Calculated properties

compound  symmetry  case  theory  remark  result  measured
Ga1 S1 Se1  No. 2  -  HSE06+D3  doubtful  calculated direct band gap 1.986 eV; isotropic shear modulus μ (Hill approximation) 12.82 GPa; E$_{VRH}$ 31.02 GPa; ν$_H$ 0.209  -
Ag5 Pt3  No. 123  -  PET-MAD-S 1.6 (machine-learned potential)  -  Debye temperature derived from elastic moduli 214.0 K  -
Fe1 Li1 S2  No. 141  -  r²SCAN  -  net magnetization 0.81 μB/atom  -
Cr2 Hf1 N5 Ti2  No. 166  -  PET-OMat-S (machine-learned potential)  not the ground state  elastic stiffness c44 157.3 GPa; ν$_H$ 0.236; polycrystalline longitudinal sound velocity 7.382 km/s; transverse elastic wave velocity in the polycrystal 4.339 km/s; Debye temperature derived from elastic moduli 672.0 K  -
In2AlN2As  P3m1  -1% biaxial strain in the (0001) plane  GAM  -  average volume per atom 18.3 Å³ per atom  -
Co1 Hf5 Mn4  No. 123  lattice parameters set to Hf$_5$Ru$_4$Co values  DFT-LDA  -  calculated band gap 0.00 eV  -
Ca2ScBiO6  Fm-3m  -  r²SCAN  -  average volume per atom 13.7 Å³ per atom  -
MnPt6In  P4/mmm  +5.4% shear strain between [110] and [001]  SCAN  -  calculated band gap 0.00 eV  -
chalcopyrite ZnSnAs$_2$  No. 122  (001)-plane biaxial strain: -0.75%  N12  -  average volume per atom 24.9 Å³ per atom  unstrained ZnSnAs2 (I-42d): volume 25.04 Å³/atom (diffraction)
C2 Pb1 Si1 Ti4  No. 187  -  r²SCAN  -  D(E) averaged from about 0.2 eV below to about 0.2 eV above E$_F$ 0.399 states/eV per atom; isotropic shear modulus μ (Hill approximation) 103.0 GPa; E$_{VRH}$ 251.9 GPa; elastic stiffness c11 290.8 GPa; elastic stiffness c12 82.03 GPa; elastic stiffness c13 82.02 GPa  -
Br6 Ca2 Pb1  No. 162  -  vdW-DF3-opt2  -  heat of formation -1.96 eV atom⁻¹  -
Fe2 Pb1  No. 164  -  GGA-PBEsol  -  mass density 11.71 g/cm3; average nearest-neighbour interatomic distance 2.635 Å; cell length a 4.402 Å; length of lattice vector c 5.388 Å; avg. NN distance at the Pb site (8 neighbors) 2.689 Å  -
ordered In$_{0.5}$Sc$_{0.5}$BN$_2$  No. 121  -  HSE  -  B$_0$ 226 GPa  -
Sc6 Se5  No. 12  -  PET-MAD-S 1.6 (machine-learned potential)  -  B$_0$ 82 GPa  -
Al1 Au3 O6  No. 12  uniaxial strain ε = +0.5% along [010]  GGA-PBEsol  -  strain energy per atom 0.168 meV per atom; longitudinal stress in uniaxial tension (+) or compression (−) 1.028 GPa  -
Se8 Sn3 V1  No. 164  -  PBEsol+SOC  -  calculated band gap 0.00 eV  -
TeOI2  Pmmn  -  HSE06+D3(BJ)  -  calculated direct band gap 1.988 eV  -
Rh1 V1  No. 123  at 9 gigapascals  HSE  -  calculated band gap 0.00 eV  -
Co1 Ir2 W1  No. 38  -  GGA-PBEsol  -  net magnetization 0.11 μB/atom  -
Ru1 Ta6 Ti1  No. 139  -  r²SCAN  -  average volume per atom 17.2 Å³ per atom  -
Ni1 Y1 Zn4  No. 216  -  GGA-PBEsol  -  heat of formation -0.20 eV atom⁻¹  -
Br4 C6 O6 Ru2  No. 12  -  PET-OMat-S+D3(BJ) (machine-learned potential)  -  average volume per atom 20.0 Å³ per atom  -
Ba3 Fe2 Se9 Sr1  No. 156  at 6 gigapascals  r²SCAN  not the ground state  net magnetization 0.08 μB/atom  -
As2 Ba1 Ca1 Hg1  No. 36  -  PET-MAD-S 1.6 (machine-learned potential)  -  average volume per atom 28.4 Å³ per atom  -
CsSbSeTe  R3m  -  HSE  doubtful  m$_h$* (harmonic average over directions) 0.502 m_e  -
Ba4 Bi1 P1 Se1  No. 107  -  GGA-PBEsol  -  conduction-band effective mass 0.09 m_e  -
Al1 Cu4 Li1  No. 12  uniaxial strain ε = -1% along [001]  GGA-PBEsol  -  average volume per atom 11.9 Å³ per atom  -
Ag1 Au3 Bi2 In3  No. 20  -  GGA-PBEsol  -  heat of formation -0.09 eV atom⁻¹  -
Co1 Pd2  No. 63  -  r²SCAN  -  average volume per atom 13.9 Å³ per atom  -
Ag4 Cl5 Cu1  No. 160  -  B3LYP  -  calculated band gap 2.34 eV  -
Co5 Ir2  No. 166  (0001) plane strained biaxially by +2.25%, remaining dimensions unchanged  GGA-PBEsol  -  average nearest-neighbour interatomic distance 2.494 Å; shortest Co nearest-neighbour distance 2.437 Å; largest Co–ligand distance in the first coordination shell 2.645 Å  -
Cu4O3  I41/amd  -2.4% biaxial strain in the (110) plane  r²SCAN  doubtful: the average over energy may be far from the value at the Fermi level itself, and can even change the other way  D(E) averaged from about 0.4 eV below to about 0.4 eV above E$_F$ 0.175 states/eV per atom; spin polarization near the Fermi level -5.32 %  -